Computed values

Within r²SCAN, an Al-on-Sn substitution (Al(Sn)) (site 1 of 3) in Sn₄AgIr₃Ba₂ (space group C222, orthorhombic) (1/12 substitution) is found to have a lattice constant a of 6.633 Å, a lattice constant b of 6.626 Å, a lattice constant c of 10.83 Å, a mean distance from the doped site to its 4 nearest neighbours of 2.600 Å and a change in volume per atom of -1.092 %.

The (110) facet of Zn₂Pt₃V (space group P4/mmm, tetragonal) (film thickness 7.8 Å) was studied in DFT-LDA, where its density of states within about 0.2 eV of the Fermi level equals 0.766 states/eV per atom.

A neutral C vacancy (V(C)) (next to 1 Mo and 3 Si) in MoSi₇C₈ (space group I4̄m2, tetragonal) (32-atom supercell) was studied in PBEsol+DMFT, where its largest lasting moment of a d shell in the paramagnet equals 1.142 μB and its largest instantaneous moment of a d shell equals 2.056 μB.

In experiments on undoped SrIn2O4 (tunnel structure, Pnma), the band gap is 3.6 eV. A H-on-O substitution (H(O)) in strontium indium oxide (SrIn₂O₄) (space group Fd3̄m, cubic) (1/16 substitution) was studied in HSE, where its calculated widest gap near the Fermi level equals 3.302 eV and its calculated gap between filled and empty levels equals 0.000 eV.

Within TM, a Zr-on-Ta substitution (Zr(Ta)) in TaMg₂N₃ (space group C2/m, monoclinic) (1/6 substitution) (remark: doubtful: it includes the strain energy of another functional's geometry) is found to have a substitution energy of 0.57 eV.

Within vdW-DF3-opt1, MoLi₃O₃F₃ (space group R3, rhombohedral) is found to have a volume of 10.1 Å³ per atom.

Within DFT-LDA, the (110) surface of NiSbAs (space group Pmn21) (8.9 Å film) is found to have a work function of 4.72 eV.

Within SevenNet-0+D3(BJ) (machine-learned potential), a Se-on-I substitution (Se(I)) in antimony sulphoiodide (SbSI) (space group C2/m, monoclinic) (1/12 substitution) is found to have a substitution energy of 0.92 eV.

Within HSE, the (001) surface of wolframite-type FeMoO4 (space group P2/c) (9.8 Å film) is found to have a largest spin moment on one atom of 3.553 μB.

A neutral Co vacancy (V(Co)) (site 2 of 3) in RuCo₃La₂Ge₄ (space group P4̄m2, tetragonal) (30-atom supercell) was studied in optPBE-vdW (remark: doubtful), where its net spin moment of the cell equals 2.029 μB.

Within GGA-PBEsol, an Au-on-Pd substitution (Au(Pd)) (site 3 of 4) in Pd₂₀Te₇ (space group R3̄, rhombohedral) (1/20 substitution) is found to have a density of states within about 0.4 eV of the Fermi level of 0.438 states/eV per atom.

In experiments on Ca4IrO6 (R-3c), the ordered moment is 0.42 μB (for Ir, 4 K, neutron powder diffraction). Within GGA-PBEsol, Ca4IrO6 (space group R-3c) is found to have a largest spin moment on one atom of 0.478 μB.

Lu₄AgLi₃Te₈ (space group P3̄m1, trigonal) was studied in r²SCAN, where its hole mass (harmonic mean over directions) equals 0.295 m_e and its energy of mixing from LiLuTe2 and AgLuTe2 in the P-3m1 structure equals 1.103 meV/atom.

The (101) facet of Al₆Ag (space group I4/mmm, tetragonal) (film thickness 8.6 Å) was studied in r²SCAN, where its mean distance to the nearest neighbour equals 2.719 Å, its distance between the film's outermost nuclei equals 7.797 Å and its shortest distance between two atoms equals 2.700 Å.

Within DFT-LDA, the (110) surface of Au5AgZn4 (space group P4/mmm) (8.6 Å film) is found to have a density of states within about 0.2 eV of the Fermi level of 0.267 states/eV per atom.

The (110) facet of PbClBr (space group Pnma, orthorhombic) (film thickness 7.8 Å) was studied in rev-vdW-DF2, where its calculated smallest direct gap equals 3.341 eV.